- CdB2HfO6 in R-3, No. 148, pressurized to 3 GPa: DFT (PBEsol) V/N 11 A^3/atom
- ordered Hf0.5Zr0.5Cr2N3 in P3m1, No. 156: RPBE total magnetic moment per atom 0.8 μB per atom
- SnSTe, atomically thin sheet: DFT (PBEsol) mean density of states in a window of roughly ±0.2 eV centred on EF 0.423 states/eV per atom
- K2HgO2 in I4/mmm, No. 139, (110)-plane biaxial strain: -2%: CHGNet 0.3.0 (machine-learned potential) V/N 22 A^3/atom [experimental value: unstrained K2HgO2 (I4/mmm): volume 21.47 Å³/atom (diffraction)]
- YSc2InN4 in R3m, No. 160, (0001)-plane biaxial strain: -2.4%: r2SCAN meta-GGA effective mass of electrons 0.41 m0
- Cr2FeRuN in P4/mmm, No. 123, (110)-plane biaxial strain: -1%: optB88-vdW mean density of states in a window of roughly ±0.2 eV centred on EF 1.175 states/eV per atom
- Hf2Au in I4/mmm, No. 139, (001)-plane biaxial strain: +1.5%: PET-MAD-S 1.6 (machine-learned potential) (remark: without LO-TO splitting) ω_max(Γ) 160 cm-1
- NiSi2 (nickel disilicide) in Fm-3m, No. 225, (001)-plane biaxial strain: +1.2%: DFT-LDA min. optical phonon freq. at Γ (imag. as negative) 305.4 cm-1
- alpha-gallia: DFT (PBEsol) crystallographic density Dx 6.419 g/cc, average distance from each atom to its closest neighbor 1.930 angstrom, lattice parameter a 4.999 angstrom, c-axis length 13.44 angstrom, ⟨d⟩ from the Ga site to its 6 NNs 2.003 angstrom [experimental value: density 6.44 g/cm³ (α, X-ray density), a = 4.979, c = 13.429 Å (α (corundum type), 297 K, X-ray diffraction)]
- ScV in R-3m, No. 166: DFT (PBEsol) (remark: doubtful) density of states at the Fermi energy 1.457 states/eV per atom, avg. Fermi velocity vF 3.251 10⁵ m/s
- ordered Mg2Hf0.5Zr0.5O4 in C2/m, No. 12: MACE-MPA-0 (machine-learned potential) G_Hill 71.00 GPa, Young's modulus (Voigt–Reuss–Hill average) 182.6 GPa, νH 0.286, longitudinal sound speed in the polycrystalline material 6.986 km/s, transverse acoustic velocity vT in polycrystalline form 3.828 km/s, Debye temperature ΘD from the average sound velocity 553.2 K
- CaMnO3 (calcium manganese oxide) in Pm-3m, No. 221, pressurized to 7.5 GPa: PET-OMat-S (machine-learned potential) V/N 10 A^3/atom
- ordered CaZr0.5Ti0.5O3 in P4/mmm, No. 123: rigid-ion Morse (force field) (remark: without LO-TO splitting) ω_max(Γ) 1045 cm-1
- Sc3InN4 in Pm-3m, on the lattice of Sc3TiN4: RPBE min. optical phonon freq. at Γ (imag. as negative) 163.9 cm-1
- SrHfO3 in Imma, +0.5% uniaxial strain along [100]: DFT (PBEsol) V/N 13 A^3/atom
- fluorite-type lanthanum dihydride in Fm-3m, No. 225, initialized in the I4/mmm phase: PW91 mean density of states in a window of roughly ±0.2 eV centred on EF 0.328 states/eV per atom, avg. Fermi velocity vF 4.961 10⁵ m/s, energy difference ΔE with respect to the fluorite structure 0.94 meV per atom
- FePI in Pmn21, No. 31: r2SCAN meta-GGA effective mass of electrons 1.91 m0
- GeHf2O6 in C222, No. 21, (100)-plane biaxial strain: +1%: DFT (PBEsol) V/N 22 A^3/atom
- Li2FeBO4 in Pc, No. 7: PBE+U lattice parameter a 4.788 angstrom, b 5.111 angstrom, c-axis length 7.793 angstrom, lattice parameter β (conventional cell) 127.7 deg
- ordered W0.5Mo0.5S2 in P-6m2, No. 187: GFN1-xTB (tight binding) (remark: doubtful: it relaxed to a cell whose proportions differ from the given one's by over 8%) directional harmonic mean hole mass ⟨1/mh*⟩⁻¹ 0.727 m0
- InBNAs in P-6m2, No. 187: PBE+D3(BJ) enthalpy of formation 0.5 eV atom⁻¹
- P5I2 in R-3m, No. 166: DFT (PBE) mean density of states in a window of roughly ±0.2 eV centred on EF 0.334 states/eV per atom
- Ru2Co2NiSi10 in Cm, +3% biaxial strain in the (001) plane, other dimensions held: MACE-MPA-0 (machine-learned potential) energy difference ΔE with respect to the unstrained lattice 26.71 meV per atom, average in-plane stress (tensile positive) 9.582 GPa
- TaI4 in P4/mcc: r2SCAN meta-GGA crystallographic density Dx 5.004 g/cc, average distance from each atom to its closest neighbor 2.943 angstrom, lattice parameter a 8.365 angstrom, c-axis length 6.531 angstrom, ⟨d⟩ from the I site to its 5 NNs 3.313 angstrom